DFT results

## A15 V3Sn (Pm-3n)
r2SCAN results
density of electronic states g(E) within roughly 0.4 eV on either side of the Fermi level: 1.261 states/eV per atom

## Cs2SiF6 (cesium silicofluoride) (Fm-3m)
PBEsol results
volume: 19.2 Å³ per atom
experimental value: volume = 19.52 Å³/atom (diffraction)

## LaTa2Fe3 (110) surface (P4/mmm), 6.4 Å film
optPBE-vdW results
density of electronic states g(E) within roughly 0.2 eV on either side of the Fermi level: 1.250 states/eV per atom
spin polarisation near the Fermi level: -45.20 %
highest spin moment of any atom: 1.502 μB

## V4Pd4AgAu3 (C2)
r2SCAN results
remark: doubtful: it includes the strain energy of another functional's geometry
formation energy: -0.11 eV/atom

## Ti (P6/mmm), Li substituting for Ti (14-fold site), 5.56% Li
r2SCAN results
lattice parameter a: 4.541 Å
lattice constant c: 2.833 Å
⟨d_NN⟩ (dopant site, 14-fold coordination): 2.983 Å
relative change in volume per atom: -0.893 %

## ordered Cd0.6Hg0.4S0.6Se0.4 (C2)
Stillinger-Weber (force field) results
remark: without LO-TO splitting
highest optical phonon frequency at Γ: 357 cm^-1

## V4Mo (R-3m), (0001) surface, 17.4 Å film
r2SCAN-L results
remark: doubtful: it includes the strain energy of another functional's geometry
surface energy γ: 3.10 J/m^2

## Ti6In2O (Fm-3m)
TM results
remark: doubtful: it includes the strain energy of another functional's geometry
formation energy: -0.81 eV/atom

## Ca2AlGeAs (P2_1/m)
r2SCAN+rVV10 results
formation energy: -0.90 eV/atom

## AuSn5P4 (001) surface (I4/mmm), 13.8 Å film
rev-vdW-DF2 results
density of electronic states g(E) within roughly 0.2 eV on either side of the Fermi level: 0.376 states/eV per atom

## Ta4NiP (P4/mcc)
r2SCAN+rVV10 results
density of electronic states g(E) within roughly 0.4 eV on either side of the Fermi level: 0.665 states/eV per atom

## C15 TaV2
BEEF-vdW results
density of electronic states g(E) within roughly 0.4 eV on either side of the Fermi level: 1.436 states/eV per atom